With DFT-PBEsol, we obtain for cubic Na2O4W a mean electronic dielectric constant ε∞ of 2.870, a mean long-wavelength refractive index of 1.694 and an optical anisotropy Δn (ne − no) of 0.000. Experiment gives it a refractive index of 1.679 (powder, at 589 nm, grain immersion). Calculations on SnGe2O6 [C2] with DFT-PBEsol yield a mean electronic dielectric constant ε∞ of 3.380 and a mean long-wavelength refractive index of 1.839.